Simulation summary

cubic GePdRu (F-43m, #216); GGA-PBEsol; atomic volume 15.6 A^3/atom
CsCl-type RuSi (Pm-3m, #221); r2SCAN meta-GGA; ΔH_f -0.65 eV/atom; vs expt.: RuSi (phase not stated): formation enthalpy = -67 kJ/mol (298 K)
tetragonal CMo2NZr2 (I-4m2, #119), in the Ti2Mo2CN lattice; GGA-PBEsol; DOS within ~0.2 eV of E_F 0.624 states/eV per atom; ħω_p (directional average) 3.697 eV; Drude ħω_p (ab-plane component) 3.955 eV; intraband plasma frequency ω_p (E ∥ c) 3.118 eV; direction-averaged ρλ 12.49 10⁻¹⁶ Ω m²; basal-plane resistivity scaling figure of merit (ρ_0λ) 11.65 10⁻¹⁶ Ω m²
rhombohedral HfNbSi2 (R-3m, #166); GGA-PBEsol; calculated density 7.772 g/cm^3; mean distance to the closest neighbouring atom 2.579 Å; a 3.640 Å; c-axis lattice parameter 18.30 Å; average Si-site bond length (6 nearest neighbors) 2.597 Å
rock-salt CaSe (Fm-3m), at 2 GPa; PBE+D3(BJ) (remark: without LO-TO splitting); highest phonon wavenumber at q = 0 (without LO–TO splitting) 201 cm^-1; vs expt.: CaSe (Fm-3m) at ambient pressure: highest zone-centre phonon = 168 cm⁻¹ (single crystal, infrared reflection)
trigonal CaMg2Sb2 (P-3m1, #164), (0001)-plane biaxial strain: -1%; GGA-PBEsol; atomic volume 27.5 A^3/atom; vs expt.: unstrained CaMg2Sb2 (P-3m1): volume = 28.51 Å³/atom (diffraction)
hexagonal niobium arsenide (P6_3/mmc, #194); DFT-LDA; DOS within ~0.2 eV of E_F 0.489 states/eV per atom; ⟨v_F⟩ 2.621 10⁵ m/s
tetragonal ordered Ti0.5Zr0.5C (I4_1/amd, #141), in the HfZrC2 lattice; GGA-PBEsol; ab-plane electron-phonon resistivity at 300 K 39.94 micro-ohm cm; ρ_ph(300 K) along c 33.63 micro-ohm cm; electron-phonon coupling strength λ 0.339; mean free path l_e of conduction electrons at 300 K 8.964 nm
tetragonal titanium dihydride; rev-vdW-DF2; atomic volume 7.1 A^3/atom; vs expt.: volume = 7.25 Å³/atom (diffraction)
tetragonal CdCl4K2 (I4/mmm, #139); PET-OMat-S (machine-learned potential); incompressibility 20 GPa
BN (Fmm2), -3% biaxial strain in the (010) plane; GFN1-xTB (tight binding); total energy per atom referenced to zero strain 61.31 meV atom⁻¹; average in-plane stress (σ_xx + σ_yy)/2 (tensile > 0) -37.90 GPa
tetragonal C2NbSi (P-4m2, #115); r2SCAN meta-GGA; atomic volume 12.4 A^3/atom
trigonal GaHSiSr (P3m1, #156); HSE06 hybrid DFT; calculated electronic band gap 0.82 eV
tetragonal BGaP2 (P-4m2, #115); PET-OMAD-S (machine-learned potential); lowest q = 0 optical phonon frequency ν_opt (minus sign if imaginary) 157.6 cm^-1; lattice thermal conductivity at 300 K, averaged over x, y and z 82.44 W/(m K); lattice thermal conductivity perpendicular to the c axis at 300 K 93.31 W/(m K); phonon thermal conductivity along the c-axis at 300 K 60.70 W/(m K); orientation-averaged phonon thermal conductivity at 300 K for isotopically pure material 90.39 W/(m K)
trigonal AuCuGe2 (P-3m1, #164); GGA-PBEsol; DOS within ~0.2 eV of E_F 0.331 states/eV per atom; ⟨v_F⟩ 10.18 10⁵ m/s; G_Hill 29.65 GPa; E_Hill 81.49 GPa; elastic stiffness c11 134.2 GPa; elastic stiffness c12 100.2 GPa
L11 AgPt; GGA-PBEsol; ρ(300 K) 3.7 micro-ohm cm